crystal; symmetry; method; remark; volume per atom [Å³ per atom]; measured
Y3Ga5O12; Ia-3d; HSE06+D3; -; 11.3; volume 11.55 Å³/atom (diffraction)
α-CoI2; P-3m1; revPBE+D3; D3 may have made this false; 27.2; -